Calculated properties

| Formula | Space group | System | measured | Method | Remark | Result |
|---|---|---|---|---|---|---|
| GeSi5C2 | Pmm2 | +0.5% biaxial strain in the (001) plane | - | DFT-PBE | - | unit cell dimension a 3.506 Å; b lattice parameter 3.509 Å; unit-cell edge length c 9.938 Å; density ρ 3.220 g/cm³; mean nearest-neighbor separation 2.115 Å; shortest Si–neighbor distance in the first coordination shell 1.997 Å |
| cubic tungsten | Im-3m, cubic | - | volume 15.85 Å³/atom (diffraction) | DFT-PBEsol | - | average volume per atom 15.7 Å^3/atom |
| PbSi4CGe4 | Imm2 | +3% biaxial strain in the (001) plane | - | DFT (LDA) | - | calculated E_gap 0.00 eV |
| orthorhombic MgFeO2 | Pmmm, orthorhombic | - | - | DFT (r2SCAN) | - | largest local magnetic moment (spin contribution) 3.521 Bohr magnetons |
| InGa3Al2N6 | P3m1 | - | - | DFT (LDA) | doubtful: it includes the strain energy of another functional's geometry | formation energy -0.93 eV/atom |
| monoclinic Ru2Cl3Br3 | Pm, monoclinic | biaxial ε∥ = +0.5%, (001) plane | - | PBE+D3(BJ) | - | longest Ru bond length in the first coordination shell 2.498 Å; out-of-plane strain ε⊥ for the (001) orientation -0.312 % |
| monoclinic YScSi2O7 | C2/m, monoclinic | C2 ordering, 67% unlike pairs | - | DFT (r2SCAN) | - | calculated E_gap 5.18 eV |
| LaYO3 | P3m1 | - | - | DFT-PBEsol | - | elastic stiffness c33 151.9 GPa; elastic stiffness c44 72.08 GPa; Poisson's ratio νH in the Hill approximation 0.363; longitudinal acoustic velocity (polycrystalline average) 5.458 km s⁻¹; S-wave velocity of the polycrystalline material 2.528 km s⁻¹; Debye temperature (elastic) 346.6 K |
| KIrIn | F-43m | - | - | PW91 | - | mean density of states in a window of roughly ±0.2 eV centred on EF 0.805 states/eV per atom; average electron speed at the Fermi level 3.101 10⁵ m/s |
| orthorhombic platinum silicide | - | -4.5% biaxial (001) strain at constant perpendicular cell length | - | DFT-PBEsol | - | mean nearest-neighbor separation 2.384 Å; shortest Si–neighbor distance in the first coordination shell 2.384 Å; longest Si bond length in the first coordination shell 2.681 Å |
| NaNbCl6 | - | sheet | - | DFT-PBE | - | EA 5.30 eV |
| hcp rhenium | P6_3/mmc, hexagonal | - | - | DFT-PBEsol | - | ρ0λ along c 4.513 10⁻¹⁶ Ω m² |
| tetragonal BaCaHf2O6 | I-42m, tetragonal | - | - | optB86b-vdW | - | effective mass of electrons 0.83 m_e |
| cubic Mg3ScAg4 | Im-3m, cubic | - | - | DFT (LDA) | - | calculated E_gap 0.00 eV |
| rhombohedral Pt4S7Te | R3m, rhombohedral | - | - | HSE06@PBE | - | calculated E_gap 1.35 eV |
| MnCoPd3Ni3 | P-4m2 | - | - | PET-OMat-S (machine-learned potential) | - | formation energy -0.04 eV/atom |
| rhombohedral Ag3PO3 | R3c, rhombohedral | - | - | PBE+D3 | - | average volume per atom 13.8 Å^3/atom |
| MnWCoNi | Fmmm | +0.75% biaxial strain in the (001) plane | - | DFT (r2SCAN) | - | total DOS at the Fermi energy 1.057 states/eV per atom; total energy per atom referenced to zero strain 2.398 meV per atom; average in-plane stress (tensile positive) 4.491 GPa |
| orthorhombic SnGeO4 | Cmmm, orthorhombic | - | - | DFT-PBEsol | without LO-TO splitting | highest Γ-point phonon frequency 773 cm⁻¹ |
| tetragonal Nb2CN | P4/mmm, tetragonal | under +4.5% shear between [001] and [110] | - | r²SCAN+rVV10 | - | average electron speed at the Fermi level 7.918 10⁵ m/s |
| tetragonal strontium aluminum niobate | P4/mmm, tetragonal | - | - | MACE-MPA-0 (machine-learned potential) | - | K0 158 GPa |
| CrB-type calcium monosilicide | - | - | volume 24.22 Å³/atom (diffraction) | WC | - | average volume per atom 23.1 Å^3/atom |
| rhombohedral Ga4Br7 | R-3m, rhombohedral | biaxial ε∥ = +0.75%, (0001) plane | - | DFT (r2SCAN) | - | direction-averaged hole mass mh (harmonic mean) 2.687 m_e; total energy per atom referenced to zero strain 0.198 meV per atom; average in-plane stress (tensile positive) 0.246 GPa |
| Zn4GeSiO8 | I-4 | -1% uniaxial strain along [110] | - | MACE-MPA-0+D3(BJ) (machine-learned potential) | - | average volume per atom 11.9 Å^3/atom |
| trigonal InBN2 | P3m1, trigonal | - | - | MACE-MPA-0 (machine-learned potential) | doubtful: the cell is unstable against strain in DFT | elastic stiffness c11 74.67 GPa; elastic stiffness c12 313.8 GPa; elastic stiffness c13 94.05 GPa; elastic stiffness c33 472.8 GPa; elastic stiffness c44 71.83 GPa |
| monoclinic SnSi5C6 | Cm, monoclinic | - | - | GFN1-xTB (tight binding) | - | longitudinal acoustic velocity (polycrystalline average) 9.505 km s⁻¹; S-wave velocity of the polycrystalline material 5.569 km s⁻¹; Debye temperature (elastic) 813.8 K |
| CsCl-type MgAg | - | biaxial ε∥ = -1.5%, (001) plane | unstrained MgAg (Pm-3m): volume 17.64 Å³/atom (diffraction) | EAM (force field) | - | average volume per atom 19.7 Å^3/atom |
| tetragonal CsNa2CoF5 | P4/mbm, tetragonal | - | - | DFT (r2SCAN) | - | net magnetic moment μ 0.33 μB per atom |
| monoclinic antimony sulfoiodide | P2_1/m, monoclinic | - | - | r²SCAN+D3(BJ) | doubtful: it includes the strain energy of another functional's geometry | total energy with respect to the Pnma structure 30.91 meV per atom |
| trigonal VSiC2 | P3m1, trigonal | - | - | DFT-PBE | - | mean density of states in a window of roughly ±0.2 eV centred on EF 0.432 states/eV per atom |
| SnSi7C8 | Pm | - | - | GFN1-xTB (tight binding) | - | K0 198 GPa |
| monoclinic SnSSe | Cm, monoclinic | biaxial ε∥ = +1%, (001) plane | - | PBE+D3(BJ) | doubtful | direction-averaged hole mass mh (harmonic mean) 0.432 m_e |